First-principles data

Compound	Space group	System	Functional	Remark	Result	measured
LiZn7Mo8O32	C2	-	DFT-r2SCAN	-	E$_{f}$ -1.97 eV/atom	-
monoclinic Nb2O8RbTa	C2/c, No. 15	-	r2SCAN+rVV10	-	modulus of elasticity in shear 40 GPa; Young's modulus E 102 GPa	-
Zr9C6As4	R-3m	(01-18) surface	DFT-r2SCAN	-	γ$_{surf}$ 1.63 J m-2	-
SrSmInS$_{4}$	Pnma	-	r2SCAN+rVV10	-	density ρ 4.89 g/cm3	-
Ti4Re3Pd	P4/mmm	-	DFT-r2SCAN	-	magnetic moment per atom 0.00 Bohr magnetons per atom	-
KPt2In2	I4/mmm	face: (0 0 1)	r2SCAN+rVV10	with most of the surface rearranged	surface energy weighted by Wulff facet area fractions 0.63 J m-2; Wulff area ratio A$_{hkl}$/A$_{total}$ for the dominant form 27 %; degree of flatness of the equilibrium particle shape 1.67; elongation of the Wulff shape 1; sphericity Ψ of the equilibrium particle shape 0.92; E$_{f}$ of a 5 nm nanoparticle -0.184 eV/atom	-
GaAl$_{4}$Se$_{4}$S$_{4}$	F$\bar{4}$3m	-	r2SCAN+rVV10	-	density ρ 3.86 g/cm3; energy above the lowest-energy combination of other phases 97 meV per atom; cohesive energy E$_{c}$ 4.10 eV/atom; DOS at the Fermi level 0.60 per eV per atom	-
Sc$_{4}$MgCl	P$\bar{6}$m2	-	r2SCAN+rVV10	-	density ρ 2.94 g/cm3; energy above the lowest-energy combination of other phases 100 meV per atom; cohesive energy E$_{c}$ 3.82 eV/atom; DOS at the Fermi level 0.82 per eV per atom	-
Fe5Pt4Ge	P4/m	-	DFT-r2SCAN	-	highest magnetic moment on any atom 3.19 Bohr magnetons; saturation magnetic polarisation J$_{s}$ 1.38 T; absolute spin polarisation at the Fermi level 37 %; lowest energy among non-FM spin configurations, referenced to FM 74 meV per magnetic atom	-
Ag$_{3}$TaTe$_{2}$Se$_{2}$	Cmm2	hydrogen interstitial defect (H$_\text{i}$)	the study of a defect (r2SCAN, against HSE06's band edges)	-	E$_{form}$ (mid-gap Fermi level, growth conditions favoring the defect) 1.89 eV	-
(1 1 $\bar{1}$) Ca$_{6}$Dy$_{4}$As$_{6}$S$_{3}$ surface	C2/m	-	DFT-r2SCAN	-	γ$_{surf}$ 0.71 J m-2	-
NbOsSb	Pnma	-	DFT-r2SCAN	-	E$_{f}$ 0.07 eV/atom	-
GaAlSe$_{3}$	Cc	-	DFT-r2SCAN	-	high-frequency dielectric constant ε$_{∞}$ (r2SCAN) 6.14	-
Hf$_{3}$Zr$_{5}$O$_{15}$	Fmm2	-	DFT-r2SCAN	-	magnetic moment per atom 0.00 Bohr magnetons per atom	-
kusachiite (copper bismuthate)	-	-	DFT-r2SCAN	-	volume 15.1 Å³ per atom	volume 14.96 Å³/atom (2 K, diffraction)
RbBiO$_{3}$	R$\bar{3}$	-	DFT-HSE06	-	E$_{f}$ -1.07 eV/atom	-